Crystal	Space group	System	Theory	Remark	Result	experiment
CaScAl₃O₇	No. 14	-	derived from a search for surface states (r2SCAN)	may differ on a face or cut of like energy	bulk bandgap retention at the surface with a semilocal functional 99 %	-
TiNb₂Co₂NiSi₃	No. 156	-	r2SCAN	-	modulus of elasticity in shear 113 GPa; Young's modulus 284 GPa	-
LiBi₃SiO₇	No. 173	N on the O site (N_O)	the study of a defect (r2SCAN, along one configuration coordinate)	-	defect Huang-Rhys factor S 16.8	-
RhPdCu₂ZnAl₃	No. 129	-	r2SCAN	-	atomic volume 13.2 Å3/atom	-
YCu8	R-3m	-	r2SCAN	-	heat of formation -0.12 eV/atom	-
CsKAl₆O₄N₄	No. 21	-	r2SCAN+rVV10	-	heat of formation -2.11 eV/atom	-
Bi₂GaTiVO₉	No. 8	-	HSE06	-	calculated lowest direct bandgap 3.05 eV; calculated band gap including spin-orbit coupling 2.71 eV	-
CaAl₂Si₂As₂	No. 166	H interstitial (Hᵢ)	the study of a defect (r2SCAN, against HSE06's band edges)	-	defect formation energy at mid-gap under the most favorable growth conditions 1.19 eV	-
Hf₂NiRuSb₂	No. 122	(110) facet, no spin	r2SCAN	-	surface energy 1.77 J/m²	-
Ba₄Sm₂Cu₅NbO₁₄	No. 127	-	r2SCAN	4f moments left out	magnetization M 0.00 μB per atom	-
SrCa₃Hf₄O₁₂	No. 26	-	r2SCAN	-	compression modulus 168 GPa	-
Ti₄WC₅	No. 194	-	r2SCAN	-	compression modulus 290 GPa	-
Ca₃LaHf₄O₁₂	No. 6	(010) facet	r2SCAN	-	surface energy 1.17 J/m²	-
In₉AlSb₂As₈	No. 81	(120) facet	r2SCAN+rVV10	-	surface energy 0.68 J/m²	-
AsS7	P1	-	DD-RSH-CAM with spin-orbit coupling	-	calculated band gap E_g 3.75 eV	-
Cs2AgVSe4	Fddd	-	r2SCAN+rVV10	-	heat of formation -1.04 eV/atom	-
SnTaO₄	No. 15	-	r2SCAN	-	magnetization M 0.00 μB per atom	-
Y₁₂O₁₂(CN₂)₄TeSe	No. 11	-	r2SCAN	-	atomic volume 15.1 Å3/atom	-
Sr₇Pb₂Ta₂N₆	No. 5	-	HSE06	-	calculated lowest direct bandgap 0.80 eV; calculated band gap including spin-orbit coupling 0.57 eV	-
AgInGeS4	Pna21	Ga on Ge's site	the study of a defect (r2SCAN, against HSE06's band edges, with one trapped carrier's self-interaction removed)	-	defect formation energy at mid-gap under the most favorable growth conditions 0.44 eV	-
V9Te8	P1	-	r2SCAN+rVV10	-	atomic volume 22.6 Å3/atom	-
rhombohedral Bi₂Se₃	No. 166	-	vdW-DF3-opt2	-	calculated band gap E_g 0.15 eV	band gap 0.35 eV (rhombohedral alpha)
Ag₃Nb₄S₈	No. 186	-	r2SCAN	-	heat of formation -1.00 eV/atom	-
BaY₂SiO₃N₂	No. 108	-	PBEsol ΔSCF, scaled to measurement	-	estimated E_abs (Ce³⁺, lowest 4f→5d) 2.40 eV	-